Simulation summary

When Na2(N3)F (C2/m) is calculated with DFT-r2SCAN, the E$_{form}$ is -1.1 eV/atom. When Li$_3$PdF$_5$ (Cmcm) is calculated with DFT-r2SCAN, the maximum atomic magnetic moment μ$_{max}$ is 1.24 Bohr magnetons, the volume magnetization μ$_{0M}$ is 0.00 T and the energy gain of the FM state over the most stable alternative spin configuration is -221 meV per magnetic atom. When Ag2PtCl6 (R-3) is calculated with DFT-HSE06, the calculated smallest valence-to-conduction band separation at the same k-point is 2.81 eV. When CsYCoSe$_3$ (Cmcm) is calculated with r²SCAN+rVV10, the maximum atomic magnetic moment μ$_{max}$ is 2.30 Bohr magnetons, the volume magnetization μ$_{0M}$ is 0.00 T and the energy gain of the FM state over the most stable alternative spin configuration is -51 meV per magnetic atom. We ran DFT-r2SCAN on MnCoPt (Imm2) and found that its mean atomic volume is 14 Å³/atom. When Li3AsF6 (Fmm2) is calculated with DFT-r2SCAN, the total magnetic moment per atom is 0.0 μB/atom. When Ca$_3$Y$_2$Te$_6$ (R$\bar{3}$m) is calculated with DFT-r2SCAN, the mean atomic volume is 34 Å³/atom. When Sr$_2$CuAuAs$_2$ (Pmm2) is calculated with r²SCAN+rVV10, the mean atomic volume is 23 Å³/atom. We ran r²SCAN+D4 on AsO$_2$F (P$\bar{1}$) and found that its total magnetic moment per atom is 0.0 μB/atom. When rock-salt YAs (Fm-3m) is calculated with DFT-PBE, the mean atomic volume is 25 Å³/atom. When YAs (Fm-3m) is measured, the volume is 24.21 Å³/atom (diffraction). We ran r²SCAN+rVV10 on B8 BaO and found that its ρ$_{calc}$ is 6.30 g/cm^3 and its cohesive energy per atom is 5.36 eV/atom. When BaO (Fm-3m) is measured, the cohesive energy is 235 kcal/mol (six-coordinate structure). When BaO (halite, Fm-3m) is measured, the density is 6.09 g/cm³ (calculated from molar volume). We ran r²SCAN+rVV10 on CsSrBi (P6$_3$/mmc) and found that its mean atomic volume is 40 Å³/atom.